Q: What does HSEsol give for CdI2-type TiTe2?
A: The volume is 26.2 Å³/atom.
In experiments on it, the volume is 26.76 Å³/atom (diffraction).

Task: estimate the vdW-DF2 result for GdPt (space group Pnma).
Answer: volume 25.1 Å³/atom
Measurements on it find a volume of 22.25 Å³/atom (diffraction).